magnesite (magnesium carbonate) by DFT-PBE → C33 141 GPa, C44 48.8 GPa, C66 82.6 GPa [observed: C33 = 156 GPa (ultrasonic), C44 = 54.8 GPa (magnesite, 298 K), C66 = 93 GPa (Brillouin scattering)]
hcp thallium by B3LYP → unit-cell edge length a 3.692 angstrom, unit-cell edge length c 5.648 angstrom [observed: a = 3.456, c = 5.53 Å (hcp, 291 K, X-ray diffraction)]